DFT results

Within r²SCAN, SnGeSi (Imm2) (uniaxial strain ε = +3% along [100]) is found to have a volume of 26 Å³/atom. AlGaInLuO₆ (Cm) (uniaxial strain ε = +2.4% along [010]) was studied in PET-OMAD-S (machine-learned potential), where its volume equals 12 Å³/atom. Within PBE, Al₂Ga₂Sb₃As (R3m) is found to have a volume of 29 Å³/atom. AlGaAg (R3̄m) was studied in PBEsol, where its volume equals 19 Å³/atom. Within MACE-MPA-0 (machine-learned potential), sodium iron arsenide (NaFeAs) (P4/nmm) (+1.2% (001) biaxial strain) is found to have a volume of 17 Å³/atom. In experiments on unstrained NiSi2 (Fm-3m), the volume is 13.17 Å³/atom (diffraction). Within MACE-MPA-0 (machine-learned potential), fluorite-type nickel disilicide (uniaxial strain ε = -2.25% along [110]) is found to have a volume of 13 Å³/atom. HfTiCN (I4̄m2) was studied in PBEsol, where its volume equals 11 Å³/atom. Within PBEsol, SnSi₃O₈ (Cmmm) is found to have a volume of 9 Å³/atom. Experimentally, Re3B (Cmcm) at ambient pressure has a volume of 12.21 Å³/atom (diffraction). Re₃B (Cmcm) (pressure: 6 GPa) was studied in r²SCAN, where its volume equals 12 Å³/atom. Within GFN1-xTB (tight binding), MoW₃Se₈ (Imm2) is found to have a volume of 19 Å³/atom. Experiment gives SrTiO3 (Pm-3m) at ambient pressure a volume of 11.91 Å³/atom (diffraction). cubic strontium titanate (Pm3̄m) (pressure: 12 GPa) was studied in r²SCAN, where its volume equals 11 Å³/atom. Within SevenNet-l3i5 (machine-learned potential), AuLi₃H₄O₄ (Cm) is found to have a volume of 10 Å³/atom. As measured, ZrSiO4 (I41/amd) has a volume of 10.90 Å³/atom (diffraction). ZrSiO4 (P-421m) was studied in LAK, where its volume equals 10 Å³/atom. Within PBE+D3(BJ), Ga₂TeSe (P6₃mc) is found to have a volume of 27 Å³/atom. InCu (Pm3̄m) was studied in SCAN, where its volume equals 17 Å³/atom. Within PBEsol, Co₄InLiSe₈ (F4̄3m) is found to have a volume of 19 Å³/atom. Within r2SCAN+D3(BJ), Rb2CaH2Cl2 (P4/mmm) is found to have a volume of 28 Å³/atom. Within LDA, TiWAlC (P-3m1) is found to have a volume of 13 Å³/atom. Within PET-MAD-S 1.6 (machine-learned potential), ZrNbRu2Si2 (Pm) (-2% uniaxial strain along [100]) is found to have a volume of 15 Å³/atom. Experiment gives CuAg3S2 (I41/amd) a volume of 18.41 Å³/atom (diffraction). Within PBEsol, CuAg₃S₂ (Ibam) is found to have a volume of 20 Å³/atom. Within PET-OMAD-S (machine-learned potential), K2NiF4-type ZrBa₂S₄ (+1% (001) biaxial strain) is found to have a volume of 27 Å³/atom. Pb₄Te₃Se (Pm3̄m) (uniaxial strain ε = +1% along [110]) was studied in GFN1-xTB (tight binding), where its volume equals 29 Å³/atom. TiZrSn₂O₆ (P4mm) was studied in revTPSS, where its volume equals 13 Å³/atom. Within r²SCAN, VTaTiSi₆ (P2) (+2% (100) biaxial strain) is found to have a volume of 14 Å³/atom. Within revTPSS, TlAl2CAs (P4mm) (+3% biaxial strain in the (001) plane) is found to have a volume of 21 Å³/atom. BC₂N (P222₁) (-2.4% (010) biaxial strain) was studied in PBE, where its volume equals 6 Å³/atom. Ga₂NAs (R3m) was studied in CHGNet 0.3.0 (machine-learned potential), where its volume equals 17 Å³/atom. Within SevenNet-l3i5+D3(BJ) (machine-learned potential), aluminum monoxycarbide (Al₂CO) (R3m) is found to have a volume of 11 Å³/atom. In experiments on Sb2O3 (Fd-3m), the volume is 17.34 Å³/atom (diffraction). senarmontite (antimony trioxide) was studied in rev-vdW-DF2, where its volume equals 17 Å³/atom. Within MACE-MPA-0 (machine-learned potential), RhAuPb4 (I422) is found to have a volume of 25 Å³/atom. PbHfBa₂O₆ (P4/mmm) was studied in LDA, where its volume equals 15 Å³/atom. Within MEAM (force field), Ni₄Co₂FeMn (Pmm2) (+2.25% (001) biaxial strain) is found to have a volume of 11 Å³/atom.